First-principles data

MgTlO6Cl (P312); PBEsol; C33 174.8 GPa; C44 14.88 GPa; Poisson's ratio (Voigt–Reuss–Hill average) 0.369; longitudinal wave velocity of the polycrystalline aggregate 5.115 km s⁻¹; S-wave velocity of the polycrystalline material 2.332 km s⁻¹; Debye temperature from elastic wave velocities 352.3 K
TiNb3O8 (P-3m1); r²SCAN+D3(BJ); average DOS within approximately ±0.4 eV of the Fermi level 0.420 states/eV per atom; spin polarization P close to the Fermi level 84.68 %; maximum atom-resolved spin moment 0.643 Bohr magnetons
Ba2AlO4 (I4/mmm); LDA; average DOS within approximately ±0.2 eV of the Fermi level 0.985 states/eV per atom
ordered Ir2Si0.5Ge0.5 (Pmn21), +3.6% shear deformation between [100] and [001]; PBEsol; average DOS within approximately ±0.4 eV of the Fermi level 0.514 states/eV per atom; strain energy 6.243 meV atom⁻¹; τ_shear 4.056 GPa
stannite-type Cu2CdGeTe4, -1% uniaxial strain parallel to [001]; PET-OMat-S (machine-learned potential); volume 29.4 A^3/atom
CoNi4Cu2 (C2/m); PBEsol; total magnetic moment per atom 0.52 Bohr magnetons per atom
K2AgBr7 (I4/mmm); LDA (remark: without LO-TO splitting); highest Γ-point phonon frequency 258 cm^-1
CsMnVF6 (P312); rev-vdW-DF2+U; maximum atom-resolved spin moment 4.684 Bohr magnetons
α-AgAlO2, -1.6% uniaxial strain parallel to [1-100]; r2SCAN; volume 10.9 A^3/atom; vs lab value: unstrained AgAlO2 (P63/mmc): volume = 11.09 Å³/atom (diffraction)
Ca2AlBiO6 (R3); PBEsol; median of the energy distribution of optical transitions 7.134 eV; orientationally averaged effective hole mass (harmonic average) 1.924 m₀
Co7Al (Fm-3m), +2.25% biaxial strain in the (001) plane, other dimensions held; PBEsol; average DOS within approximately ±0.2 eV of the Fermi level 1.365 states/eV per atom; spin polarization P close to the Fermi level -68.23 %; maximum atom-resolved spin moment 1.569 Bohr magnetons; MAE (positive for easy axis) 0.003 meV atom⁻¹; K_MCA (> 0 for an easy axis) 0.039 MJ/m³; μ_orb of the most magnetic element 0.075 Bohr magnetons
TaRuAl (Amm2); LDA; average DOS within approximately ±0.4 eV of the Fermi level 0.845 states/eV per atom
W3Ru4Ti (I4/mmm); HSE06; C33 484.3 GPa; C44 109.6 GPa; Poisson's ratio (Voigt–Reuss–Hill average) 0.316; longitudinal wave velocity of the polycrystalline aggregate 5.779 km s⁻¹; S-wave velocity of the polycrystalline material 2.995 km s⁻¹; Debye temperature from elastic wave velocities 408.0 K
BeCu3Te4 (P-43m); HSE06; calculated bandgap 0.00 eV
ordered Sr0.5Ca0.5O (R-3m), (0001) in-plane biaxial strain of -2%; HSE06; unit-cell edge length a 3.455 angstrom; cell parameter along the c axis 17.51 angstrom; density 4.395 g/cm^3; average nearest-neighbor distance 2.448 angstrom; minimum first-shell distance around Sr 2.521 angstrom; longest Sr–neighbour distance in the first coordination sphere 2.521 angstrom
IrBO3 (R-3c); PBEsol (remark: doubtful); cell parameter along the c axis 14.40 angstrom